1. orthorhombic TiNbRu₃Ga [#38], +1.5% axial strain in the [001] direction: HSEsol V/N 14 Å³/atom
2. rhombohedral CuGeSbTe [#160], strained +2.4% in shear between [0001] and [112̄0]: r2SCAN+SOC average DOS within approximately ±0.2 eV of the Fermi level 0.176 states/eV per atom, mean magnitude of the group velocity on the Fermi surface 4.746 10⁵ m/s
3. tetragonal niobium digermanide [#139]: rev-vdW-DF2 enthalpy of formation -0.3 eV/atom; vs observed: NbGe2 (hexagonal, P6222): formation enthalpy -87.1 kJ/mol (298 K, derived from disproportionation temperature and thermodynamic data)
4. Ag2AlBS4 [I-4]: r2SCAN meta-GGA calculated VBM–CBM gap 2.6 eV
5. ferroelectric LiNbO3 [R3c], +0.5% biaxial strain in the (0001) plane: r2SCAN+rVV10 calculated VBM–CBM gap 4.0 eV; vs observed: unstrained LiNbO3 (trigonal, R3c): band gap 4.2 eV (single crystal)
6. tetragonal ordered Ba₀.₅Sr₀.₅La₂ZnO₅ [#97]: PBEsol+D3(BJ) (remark: doubtful: it includes the strain energy of another functional's geometry) enthalpy of formation -3.0 eV/atom
7. Sn2ZrSe6 [R-3]: r2SCAN+D3(BJ) ρ 5.591 g/cm^3, avg. NN distance rNN 2.710 Å, lattice parameter a 6.632 Å, cell length c 18.77 Å, average of the 6 shortest interatomic distances from the Zr site 2.722 Å
8. tetragonal Zr₂PdAl₂ [#127]: HSE06 hybrid DFT calculated VBM–CBM gap 0.0 eV
9. cubic CaLaAgGa [#216]: PET-OMat-S (machine-learned potential) enthalpy of formation -0.4 eV/atom
10. orthorhombic Sr₂PtZn [#38]: MS-B86bl V/N 30 Å³/atom
11. tetragonal SrRhZn [#129]: PET-MAD-S 1.6 (machine-learned potential) C44 33.96 GPa, Poisson's ratio (Voigt–Reuss–Hill average) 0.281, isotropic aggregate VP 3.465 km/s, transverse sound velocity vt of the polycrystalline aggregate 1.913 km/s, Debye temperature from elastic constants 225.0 K
12. rhombohedral strontium hafnium oxide [#167]: DD-RSH-CAM calculated smallest direct gap 7.208 eV; vs observed: SrHfO3 (Pnma): band gap 6.1 eV (film, spectroscopic ellipsometry)
13. Zr2Si3 [Fdd2]: PET-OMAD-S (machine-learned potential) shear modulus (VRH average) 66.97 GPa, E_VRH 171.6 GPa, Poisson's ratio (Voigt–Reuss–Hill average) 0.281, isotropic aggregate VP 6.338 km/s, transverse sound velocity vt of the polycrystalline aggregate 3.499 km/s, Debye temperature from elastic constants 458.8 K
14. VNi2Si2 [P4/mbm]: PET-OMat-S (machine-learned potential) (remark: without LO-TO splitting) ω_max(Γ) 419 1/cm
15. monoclinic ordered Ta₀.₅Nb₀.₅OBr₂I [#8], uniaxially strained by +1.6% along [001], zero transverse strain: r2SCAN+D3(BJ) calculated VBM–CBM gap 1.1 eV
16. trigonal ordered Sn₀.₁₂₅Si₀.₃₇₅Ge₀.₅ [#156]: rMS-RPBEl average DOS within approximately ±0.2 eV of the Fermi level 0.079 states/eV per atom